formula & symmetry & functional & result & experimental value \\
\hline
Ba₂YNbO₆ (BYNO) & Fm3̄m & HSE06 & calculated least direct gap 4.50 eV & band gap 3.8 eV (powder, diffuse reflectance) \\
Al2VO4(PO4) & C2 & PBE0 & calculated least direct gap 6.22 eV; density 2.06 g/cm³ & - \\
KNa2In2As3 & P-4m2 & HSE06 & calculated least direct gap 0.45 eV & - \\
CaLu₂Po₄ & P2/m & HSE06 & calculated least direct gap 0.98 eV & - \\
barium lead oxide Ba₂PbO₃ & P2 & HSE06 & calculated least direct gap 2.76 eV & - \\
NiCrO4 & Cmcm & HSE06 & calculated least direct gap 2.95 eV & - \\
K₂Ge₂O₃ & R3̄m & HSE06 & calculated least direct gap 2.03 eV & - \\
cesium calcium fluoride Cs₄CaF₆ & R3̄m & HSE06 & calculated least direct gap 6.67 eV & - \\
GeS₂ (germanium disulfide) & Pmc2₁ & HSE06 & calculated least direct gap 2.48 eV & - \\
LiBH₄ (lithium borohydride) & P2₁2₁2₁ & HSE06 & calculated least direct gap 7.56 eV & - \\
BaTaO2N & Ima2 & HSE06 & calculated least direct gap 2.26 eV; calculated band gap with spin-orbit coupling 2.20 eV & BaTaO2N (cubic perovskite, Pm-3m): band gap 1.8 eV (powder, diffuse reflectance) \\
thallium aluminum vanadium oxide TlAlV₂O₈ & C2/m & HSE06 & calculated least direct gap 3.70 eV & - \\
Bi₃TeBr₇ & P3̄m1 & HSE06+D3 & calculated least direct gap 2.98 eV; density 5.87 g/cm³; energy above competing phases 17 meV/atom & - \\
ZnIn₂S₄ (ZIS) & R3m & HSE06 & calculated least direct gap 1.08 eV & ZnIn2S4 (hexagonal, P63mc): band gap 2.4 eV (powder, UV-vis diffuse reflectance) \\
LaBiOSe₂ & P4/nmm & r2SCAN & calculated least direct gap 0.92 eV & - \\
Ca(SCN)2 & P42/nmc & HSE06 & calculated least direct gap 5.06 eV & - \\
potassium scandium telluride KScTe₂ & P3m1 & HSE06 & calculated least direct gap 2.18 eV & - \\
Li₅Al₃Si₂P₂ & P4̄m2 & HSE06 & calculated least direct gap 0.95 eV; density 1.95 g/cm³; energy above competing phases 24 meV/atom & - \\
GaTeI & P3m1 & HSE06 & calculated least direct gap 1.70 eV & - \\
Sr4Al6O13 & I-43m & HSE06 & calculated least direct gap 4.97 eV & - \\
Cs2OsO4 & I-42d & HSE06 & calculated least direct gap 2.21 eV & - \\
thallium niobium oxide Tl₃NbO₄ & P3̄ & r2SCAN+rVV10 & calculated least direct gap 3.31 eV & - \\
Li₂BeH₄ (lithium tetrahydroberyllate) & Fd3̄m & HSE06 & calculated least direct gap 5.51 eV & - \\
pyrite-type MgSe₂ & - & HSE06 & calculated least direct gap 2.87 eV & - \\